Ge2SbAuTe5 (space group P3m1)
functional: optB88-vdW
density of states within about 0.4 eV of the Fermi energy: 0.523 states/eV per atom

GeSi<sub>3</sub>O<sub>8</sub> (space group P-4), neutral Si vacancy (site 2 of 2), 24-atom cell, from the pure elements
functional: PBE
remark: doubtful: it includes the strain energy of another functional's geometry
E<sub>f</sub>: 15.61 eV

SnSi<sub>3</sub> (space group P3m1), (11-20) surface plane, 4.0 Å film, hydrogen-capped
functional: PBEsol
surface formation energy with respect to the bulk and H<sub>2</sub> molecules: 0.170 J/m2

YCo<sub>2</sub>Ge<sub>2</sub> (space group I4/mmm), Pd-for-Co substitution, 1 in 10
functional: PBEsol
energy of substitution: -0.13 eV

half-Heusler LiMgBi, neutral Mg vacancy, 24-atom cell
functional: AM05
remark: doubtful
total spin magnetic moment of the cell: 0.204 Bohr magnetons
highest spin magnetic moment among all atomic sites: 0.025 Bohr magnetons

LiCo2O4 (space group P2/m), Fe substituting for Co (site 2 of 2), 12.5% Fe
functional: PBE
density of states within about 0.4 eV of the Fermi energy: 0.537 states/eV per atom
spin polarization around the Fermi energy: -62.09 %
total spin magnetic moment of the cell: 4.997 Bohr magnetons
highest spin magnetic moment among all atomic sites: 1.830 Bohr magnetons

4H-germanium
functional: optB88-vdW
theoretical E<sub>gap</sub>: 0.00 eV

Hf<sub>2</sub>SSe<sub>3</sub> (space group Pm), two-dimensional crystal, 1 layer
functional: r²SCAN+rVV10
average electron effective mass: 0.37 m_e

YScAlN3 (space group P1), neutral Y vacancy (site 2 of 2), 24-atom cell, from the pure elements
functional: PET-OMat-S (machine-learned potential)
E<sub>f</sub>: 7.80 eV

Cu<sub>3</sub>Al (space group P4/mmm), neutral Al-on-Cu antisite (site 2 of 2), 32-atom cell
functional: PBEsol
average nearest-neighbor outward relaxation at the defect site: 0.021 angstrom
largest displacement of a host atom: 0.083 angstrom

In<sub>6</sub>Te<sub>3</sub>SeS<sub>2</sub>, two-dimensional crystal
functional: r²SCAN+D3(BJ)
remark: doubtful
ionization potential: 5.86 eV

WMoTe4 (space group Pmma)
functional: rev-vdW-DF2
mean atomic volume: 25.4 A^3/atom

BaPd<sub>2</sub>PAs (space group P4mm), Sr-for-Ba substitution, 16.7% Sr
functional: PBEsol
remark: doubtful
density of states within about 0.4 eV of the Fermi energy: 0.397 states/eV per atom

K<sub>2</sub>BiSbO<sub>6</sub> (space group R3)
functional: LDA
remark: doubtful
directionally averaged hole effective mass (harmonic mean): 4.616 m_e

VCrP2Se8 (space group P1), neutral Cr-on-P antisite, 36-atom cell
functional: r²SCAN+rVV10
density of states within about 0.4 eV of the Fermi energy: 0.201 states/eV per atom
spin polarization around the Fermi energy: 93.62 %
total spin magnetic moment of the cell: 16 Bohr magnetons
highest spin magnetic moment among all atomic sites: 2.888 Bohr magnetons

Hf2TiVO8 (space group Pm), neutral O vacancy (site 1 of 8), 24-atom cell, from the pure elements
functional: PBEsol
E<sub>f</sub>: 5.67 eV

CsRbGe<sub>2</sub>Cl<sub>6</sub> (space group Pm)
functional: r2SCAN
E<sub>form</sub>: -1.51 eV/atom

InGaAlSb<sub>3</sub> (space group P1), neutral Al vacancy (site 1 of 2), 24-atom cell, from the pure elements
functional: PBE
remark: doubtful: it includes the strain energy of another functional's geometry
E<sub>f</sub>: 1.76 eV

HfO2 (space group Pca21), neutral Li interstitial, 24-atom cell, Hf-rich
functional: PBEsol
E<sub>f</sub>: 2.03 eV

CsCaBrCl<sub>2</sub> (space group P4/mmm)
functional: LDA
remark: doubtful: the cell and its end members may not have kept one structure
enthalpy of mixing ΔH<sub>mix</sub> from the Pm-3m end members CsCaBr<sub>3</sub> and CsCaCl<sub>3</sub>: 4.239 meV atom⁻¹

Cu<sub>3</sub>AlIn<sub>2</sub>O<sub>6</sub> (space group C2/m)
functional: r2SCAN
mean atomic volume: 12.3 A^3/atom

CsLuS<sub>2</sub> (space group R-3m), (11-20) surface plane, 4.0 Å film
functional: HSE06@PBE
ionization potential: 5.69 eV

GeSi<sub>3</sub> (space group P2/m), (001) surface plane, 20.1 Å film, hydrogen-capped
functional: revPBE
electron affinity (EA): 3.70 eV

rock-salt thallium bromide
functional: PBE
unit-cell parameter a: 6.755 angstrom
volumetric mass density: 6.127 g/cm^3
mean nearest-neighbour distance: 3.377 angstrom
minimum interatomic distance: 3.377 angstrom
observed: TlBr (Fm-3m): a = 6.56 Å (film); TlBr (Pm-3m): density = 7.462 g/cm³ (single crystal, 300 K)